Computed values

CoPdF6 [R-3] | r2SCAN+U | computed smallest direct band-gap energy E_g,dir: 1.52 eV
La2TeO6 (lanthanum orthotellurate) [P212121] | r2SCAN | computed smallest direct band-gap energy E_g,dir: 3.95 eV | computed band gap in the presence of spin-orbit coupling: 3.88 eV [observed: optical gap = 4.3 eV (roughly, at an unstated temperature, from a diffuse-reflectance Tauc plot, on a powder), band gap = 4.3 eV (powder, diffuse reflectance)]
rock salt sodium hydride | r2SCAN | computed smallest direct band-gap energy E_g,dir: 5.26 eV
Ba2GeS2Se2 [P21/m] | r2SCAN+rVV10 | computed smallest direct band-gap energy E_g,dir: 2.27 eV
Gd3O12Y5 [P1] | r2SCAN | computed smallest direct band-gap energy E_g,dir: 4.31 eV
F5FeK2 [C2/m] | r2SCAN+U | computed smallest direct band-gap energy E_g,dir: 4.01 eV
Ca2CuO8P2 [C2/m] | r2SCAN | computed smallest direct band-gap energy E_g,dir: 1.96 eV
B2Ca2GeO7 [P-421m] | r2SCAN | computed smallest direct band-gap energy E_g,dir: 5.40 eV
AlCa3Na3P4 [P63mc] | r2SCAN | computed smallest direct band-gap energy E_g,dir: 1.55 eV
Cu4TiSe4 [I-42m] | r2SCAN | computed smallest direct band-gap energy E_g,dir: 1.73 eV [observed: Cu4TiSe4 (cubic, sulvanite-related 2x2x2 superstructure, F-43c): smallest direct gap = 1.31 eV (powder, diffuse reflectance)]
CuPPtS2 [Cmc21] | r2SCAN | computed smallest direct band-gap energy E_g,dir: 0.69 eV | computed band gap in the presence of spin-orbit coupling: 0.12 eV
Ba2GaNbO6 [Fm-3m] | r2SCAN | computed smallest direct band-gap energy E_g,dir: 3.78 eV
Hg3MgTe4 [I-42m] | r2SCAN+rVV10 | computed smallest direct band-gap energy E_g,dir: 0.41 eV | computed band gap in the presence of spin-orbit coupling: 0.17 eV
Sr4CaTe5 [I4/mmm] | r2SCAN+rVV10 | computed smallest direct band-gap energy E_g,dir: 2.09 eV | computed band gap in the presence of spin-orbit coupling: 1.76 eV
CdCsSmTe3 [Cmcm] | r2SCAN+rVV10 (remark: 4f levels left out) | computed smallest direct band-gap energy E_g,dir: 1.84 eV | computed band gap in the presence of spin-orbit coupling: 1.53 eV | computed min. direct gap (incl. SOC): 1.60 eV
BaGa3LaO7 [Cmm2] | r2SCAN | computed smallest direct band-gap energy E_g,dir: 4.05 eV
In3Cr2Cl9 [P63/mmc] | r2SCAN+U+rVV10 | computed smallest direct band-gap energy E_g,dir: 1.90 eV
LiAlMo2O8 (lithium aluminum molybdate) [P-1] | r2SCAN | computed smallest direct band-gap energy E_g,dir: 4.14 eV
Ag2F6Ru [C2/m] | r2SCAN | computed smallest direct band-gap energy E_g,dir: 0.68 eV
Ba2O4V [I4/mmm] | r2SCAN+U | computed smallest direct band-gap energy E_g,dir: 1.26 eV
Br3FeH4N [P1] | r2SCAN+U+rVV10 | computed smallest direct band-gap energy E_g,dir: 3.17 eV
post-perovskite calcium metastannate | r2SCAN | computed smallest direct band-gap energy E_g,dir: 3.33 eV | computed band gap in the presence of spin-orbit coupling: 3.34 eV [observed: CaSnO3 (perovskite, Pnma): optical gap = 4.44 eV]
Ag2MgS4Sn [P-42m] | r2SCAN | computed smallest direct band-gap energy E_g,dir: 0.94 eV | computed band gap in the presence of spin-orbit coupling: 0.92 eV
ClCuO2Sr2 [R-3m] | r2SCAN | computed smallest direct band-gap energy E_g,dir: 2.93 eV